DFT results

Compound & Space group & System & Method & Remark & Highest optical phonon frequency at Γ [1/cm] & observed \\
\hline
BaZn2GeSi & #107 & - & HSE06 & without LO-TO splitting & 313 & - \\
In4NAs3 & #25 & - & PET-OMat-S (machine-learned potential) & without LO-TO splitting & 448 & - \\
ordered AlP0.5As0.25Sb0.25 & #25 & under 1.5 GPa & r2SCAN & without LO-TO splitting & 414 & - \\
KYS2 & #166 & biaxially strained by +2% in the (11-20) plane, cell otherwise fixed & r2SCAN & without LO-TO splitting & 265 & - \\
ordered In0.2Ga0.8P0.6As0.4 & #160 & uniaxial strain ε = +1% along [11-20] & PBEsol & without LO-TO splitting & 372 & - \\
CsRbSbF5 & #38 & +0.8% isotropic strain within the (100) plane & PBEsol & without LO-TO splitting & 521 & - \\
PbGe4C & #156 & - & PET-MAD-S 1.6 (machine-learned potential) & without LO-TO splitting & 644 & - \\
RbSrH2F & P4/mmm & on the lattice of RbCaH2F & WC & without LO-TO splitting & 1475 & - \\
PbHg3ZnS5 & #160 & - & MACE-MPA-0 (machine-learned potential) & without LO-TO splitting & 286 & - \\
Na2ThP2 & #164 & +4.5% [0001] uniaxial strain, lateral dimensions fixed & r2SCAN & without LO-TO splitting & 263 & - \\
CaY2Pt2Au & I4mm & - & MACE-MPA-0 (machine-learned potential) & without LO-TO splitting & 189 & - \\
PdCuPO & #129 & - & HSE06 & without LO-TO splitting & 519 & - \\
AgSeO4 & #2 & in the unit cell of AgSO4 & r2SCAN & without LO-TO splitting & 869 & - \\
Ag2Te2Se & C2/m & +2.4% shear strain between [100] and [010] & HSE06 & without LO-TO splitting & 201 & - \\
A-type Y2O3 & P-3m1 & +3.6% shear strain between [0001] and [11-20] & PBEsol & without LO-TO splitting & 511 & unstrained Y2O3 (Ia-3): highest zone-centre phonon 592 cm⁻¹ (powder, Raman) \\
KLuSe2 & #164 & - & PBEsol & without LO-TO splitting & 182 & - \\
Cs2Li4PSb & Pmm2 & - & HSE06 & without LO-TO splitting & 456 & - \\
V2S3 (vanadium sesquisulfide) & #167 & under 2 GPa & PET-MAD-S 1.6 (machine-learned potential) & without LO-TO splitting & 445 & - \\
Ni2AuSn2 & #156 & - & r2SCAN & without LO-TO splitting & 237 & - \\
AuGaS2 & I-42d & - & r2SCAN & without LO-TO splitting & 354 & - \\
VGa & #65 & - & LDA & without LO-TO splitting & 294 & - \\
Mg2C3 & C2/m & +3% biaxial strain in the (100) plane & r2SCAN & without LO-TO splitting & 1720 & - \\
GeIBr2 & C2/m & at 8 GPa & rVV10 & without LO-TO splitting & 312 & - \\
SrMnCoP2 & #119 & - & PBEsol & without LO-TO splitting & 434 & - \\